Simulation summary

Cs2Li4Br3Cl3 (I222); PBEsol; average volume per atom 26.7 A^3/atom
Ge2Sn (I4_1/amd); r2SCAN; density ρ 5.451 g/cm³; average nearest-neighbor distance ⟨dNN⟩ 2.554 Å; lattice parameter a 4.227 Å; lattice constant c 18.00 Å; average distance from the Sn site to its 4 nearest neighbors 2.633 Å
TiPtAl2 (P4/mmm); rSCAN (remark: doubtful: it includes the strain energy of another functional's geometry); heat of formation -0.82 eV/atom
InGa3P2Sb2 (C2); LDA; heat of formation -0.22 eV/atom
SrCuIrGe2 (I-4m2); r2SCAN; DOS within ~0.2 eV of EF 0.479 states/eV per atom; Drude ħω_p (rms average over x, y and z) 4.966 eV; Drude plasma frequency for light polarized in the basal plane 5.060 eV; c-axis unscreened plasma energy 4.773 eV; direction-averaged ρλ 13.26 10⁻¹⁶ Ω m²; basal-plane resistivity scaling figure of merit (ρ0λ) 12.40 10⁻¹⁶ Ω m²
HfZr2Ti3Nb3Ga3 (Cmm2); PET-OMAD-S (machine-learned potential); heat of formation -0.29 eV/atom
In2Al2N3As (Pm); PET-OMAD-S (machine-learned potential); heat of formation -0.40 eV/atom
Fe2P-type Pt2Ge (P-62m); HISS; theoretical electronic band gap 0.00 eV
NbPtS3Se (P3m1); rVV10 (remark: without LO-TO splitting); maximum zone-center phonon frequency (no LO-TO splitting) 342 cm-1
titanium dioxide (Pmmn); PBEsol (remark: doubtful); lattice thermal conductivity at 300 K, averaged over x, y and z 14.55 W/mK; lattice thermal conductivity (κxx + κyy + κzz)/3 at 300 K with one isotope per element 14.64 W/mK [measured: TiO2 (P42/mnm): thermal conductivity 8.4 W/(m K) (polycrystal, 300 K, sample density 4.175 g/cm3)]
Hg2Pb2AsP2Sb (C2); PET-MAD-S 1.6 (machine-learned potential); bulk modulus 48 GPa
Mg5Si (P-62m); PBEsol; average volume per atom 20.6 A^3/atom
Pt6AlGe (I-42m); r2SCAN; average volume per atom 15.0 A^3/atom
NiAlSb (F-43m); HISS; DOS within ~0.2 eV of EF 0.199 states/eV per atom; ⟨vF⟩ 7.835 10⁵ m/s; Hill-averaged shear modulus GH 51.89 GPa; E_VRH 136.6 GPa; c11 180.8 GPa; c12 95.85 GPa
M'-YTaO4 (P2/c); HSE06; average volume per atom 12.3 A^3/atom [measured: volume 12.25 Å³/atom (diffraction)]
L12 ZrRh3, +2.4% biaxial strain parallel to (111); SCAN; average volume per atom 15.5 A^3/atom [measured: unstrained ZrRh3 (Pm-3m): volume 14.68 Å³/atom (diffraction)]
W3MoN4 (P-6m2); AM05; average volume per atom 10.0 A^3/atom
In4SiGeS2Te4 (Amm2); HSE06; DOS within ~0.4 eV of EF 0.342 states/eV per atom
nickel diantimonide (Fm-3m); SevenNet-l3i5 (machine-learned potential); lowest optical phonon frequency at Γ (imaginary shown as negative) -61.91 cm-1
LaOsSi3 (Fmm2); r2SCAN; average volume per atom 18.4 A^3/atom
Ca4YScTe6 (C2/m); HSE06; heat of formation -1.65 eV/atom
Zn6S4SeTe (P3m1); r2SCAN+D4; heat of formation -0.88 eV/atom
SnTi2CGe2 (I-4m2); LDA; DOS within ~0.2 eV of EF 0.529 states/eV per atom
BaK2HfSe3S (P1); PBEsol; Hill-averaged shear modulus GH 10.46 GPa; E_VRH 27.25 GPa; VRH Poisson's ratio 0.302; polycrystalline longitudinal sound velocity 2.927 km/s; vt (polycrystal) 1.558 km/s
HfRh4Zn2Ga (P4/mmm); LDA; DOS within ~0.2 eV of EF 0.202 states/eV per atom
Sn2CN4 (Aea2), -1.2% uniaxial strain along [001]; PBEsol; average volume per atom 18.8 A^3/atom
In2SSe2 (Imm2); PBEsol (remark: doubtful); static relative permittivity 13.0
ZrTa2C (Cmmm), +1% biaxial strain in the (001) plane; HSE06; DOS within ~0.2 eV of EF 0.501 states/eV per atom; ⟨vF⟩ 4.189 10⁵ m/s; strain energy per atom 4.536 meV per atom; half-trace of the in-plane stress tensor (compression negative) 4.415 GPa
Ba2Cd2P2O (I4/mmm), at the lattice parameters of Ba2Sr2P2O; r2SCAN (remark: without LO-TO splitting); maximum zone-center phonon frequency (no LO-TO splitting) 332 cm-1
L12 Pt3In (Pm-3m); HSE06 (remark: without LO-TO splitting); maximum zone-center phonon frequency (no LO-TO splitting) 186 cm-1
Cu2MgGeTe4 (I-42m); HSE06 (remark: doubtful); conduction-band effective mass 0.30 m_0
BaCaTiSe4 (P4/nbm); r2SCAN; theoretical electronic band gap 2.11 eV